Calculated properties

Crystal	Symmetry	Case	Method	Remark	Result	experimental value
orthorhombic B4 Mn1 Nb1 Ta1	Imm2	(010) face, 4.8 Å slab	PBEsol+DMFT	-	largest lasting magnetic moment of any d shell in the paramagnetic regime 2.681 μB; max. instantaneous d moment 3.104 μB	-
Bi2 Ga1 In6	-	(001)-oriented film, thickness ≈ 8 Å, indices referred to the ordered cell, Sn substituted for the outermost In	r²SCAN	doubtful	D(E) averaged from about 0.2 eV below to about 0.2 eV above E_F 0.572 states/eV per atom	-
monoclinic Ni4 O5 Zn1	C2/m	-	r²SCAN	not the ground state	maximum spin magnetic moment on a single atom 1.690 μB	-
Ru2Co3Ni5Ag6	P1	-	PBEsol	-	net magnetic moment μ 0.53 μB/atom	-
orthorhombic Ge1 Hf1 Ir1	Pnma	-	r²SCAN	-	calculated electronic band gap 0.00 eV	band gap 0 eV (a metal, no gap)
TiMo2SiC4	P3m1	-	PBEsol	-	atomic volume 12.1 Å³ per atom	-
YCuO3	Pnma	neutral O interstitial, 40-atom cell, from the pure elements	r²SCAN+D3(BJ)	-	ΔE_f 1.77 eV	-
tetragonal Ce1 Ru1 Si3	I4mm	(100) face, 10.4 Å slab	r²SCAN+SOC	-	D(E) averaged from about 0.2 eV below to about 0.2 eV above E_F 1.119 states/eV per atom	-
TiIrGe	Pnma	-	HSE06	-	D(E) averaged from about 0.4 eV below to about 0.4 eV above E_F 0.521 states/eV per atom	-
orthorhombic Ba1 In2 Ir1 Pd1	Cmme	Pb_In (5-fold site), sublattice concentration 1/12	PET-OMat-S (machine-learned potential)	-	substitution energy E_sub 0.35 eV	-
orthorhombic ordered Ta0.5Nb0.5W0.5Mo0.5	Cmm2	neutral Ta_W, supercell of 36 atoms	optB88-vdW	doubtful	D(E) averaged from about 0.4 eV below to about 0.4 eV above E_F 0.722 states/eV per atom	-
Hf2Si	I4/mcm	W substituting for Hf, 1 in 16	r²SCAN	-	D(E) averaged from about 0.4 eV below to about 0.4 eV above E_F 0.387 states/eV per atom	-
orthorhombic Al1 In2 Rh1	Pnma	-	r²SCAN	-	D(E) averaged from about 0.4 eV below to about 0.4 eV above E_F 0.350 states/eV per atom	-
monoclinic Bi3 In1 Te6	Cm	Ge_Bi (site 3 of 3), sublattice concentration 1/9	HSE06+D3(BJ)	doubtful: it includes the strain energy of another functional's geometry	substitution energy E_sub 0.81 eV	-
tetragonal Ga2 Rh3 V1	P4/mmm	(110) face, 6.0 Å slab	r²SCAN+SOC	-	D(E) averaged from about 0.2 eV below to about 0.2 eV above E_F 0.697 states/eV per atom	-
tetragonal Fe1 Ni2 Pt1	I4/mmm	(100) face, 7.3 Å slab	r²SCAN	-	net magnetic moment μ 1.27 μB/atom	-
tetragonal Cu6 Pt1	I4/mmm	-	r²SCAN+SOC	-	D(E) averaged from about 0.4 eV below to about 0.4 eV above E_F 0.364 states/eV per atom	-
triclinic Ag2 Ge1 Hg1 S1 Te3	P1	-	PBEsol	-	mixing enthalpy with respect to I-4 Ag2HgGeTe4 and I-4 Ag2HgGeS4 13.64 meV atom⁻¹	-
orthorhombic Ca1 Ge2 O5	Pbam	Au_Ge (6-fold site), sublattice concentration 1/8	r²SCAN+D3(BJ)-ATM	-	net spin magnetic moment per cell 1 μB; maximum spin magnetic moment on a single atom 0.367 μB	-
tetragonal ordered Fe3Ga0.5Al0.5	P4/mmm	-	PBEsol+DMFT	-	largest lasting magnetic moment of any d shell in the paramagnetic regime 1.778 μB; max. instantaneous d moment 2.319 μB	-
Mo1 Ta4	-	(100)-oriented film, thickness ≈ 11 Å, indexed as {210} in the underlying cubic cell, Ni substituted for the outermost Ta	HISS	-	D(E) averaged from about 0.2 eV below to about 0.2 eV above E_F 0.702 states/eV per atom	-
monoclinic N3 Sc1 W1	P2_1/m	-	HSE06	-	calculated E_g (direct) 2.780 eV	-
Co2Pd6Ni	Fmmm	(001) surface, 11.4 Å film	PBEsol+DMFT	-	largest lasting magnetic moment of any d shell in the paramagnetic regime 1.918 μB; max. instantaneous d moment 2.022 μB	-
tetragonal Cl3 Fr1 Tl2	I4/mmm	(100) face, 7.0 Å slab	mBEEF	doubtful: it includes the strain energy of another functional's geometry	surface energy 0.21 J/m^2	-
TiTa8	I4/mmm	(100) surface, 4.9 Å film	r²SCAN	-	average nearest-neighbour interatomic distance 2.725 Å; vertical distance between the film's topmost and bottommost nuclei 2.848 Å; smallest interatomic separation 2.715 Å	-
D022 niobium trialuminide	-	Ca_Nb, sublattice concentration 1/9	SCAN+rVV10	doubtful: it includes the strain energy of another functional's geometry	substitution energy E_sub 2.58 eV	-
orthorhombic Hf1 N2 Nb1	Pbcm	(100) face, 12.2 Å slab	HSE06	-	calculated electronic band gap 0.00 eV	-
orthorhombic Nb1 S2 Se6 W3	Imm2	neutral Se_W (next to 4 S and 2 Se), supercell of 24 atoms	r²SCAN+D3(BJ)	-	average outward breathing displacement of the defect's nearest neighbours 0.133 Å; max. displacement of host atoms 0.169 Å	-
hexagonal CaSO4 (calcium sulfate)	P6_422	Ta_S, sublattice concentration 1/6	r²SCAN	-	substitution energy E_sub -0.55 eV	-
rhombohedral Au3 In1 Mg4	R-3m	-	PET-OMat-S (machine-learned potential)	-	formation energy from the elements -0.48 eV atom⁻¹	-
Sc4AgAl3	Pmmm	Zr substituting for Sc (next to 8 Al), 1 in 16	HSE06	-	substitution energy E_sub 0.29 eV	-
tetragonal As1 Pd5 Pt1	P4/mmm	Ga_As, sublattice concentration 1/4	r²SCAN+SOC	-	D(E) averaged from about 0.4 eV below to about 0.4 eV above E_F 0.736 states/eV per atom	-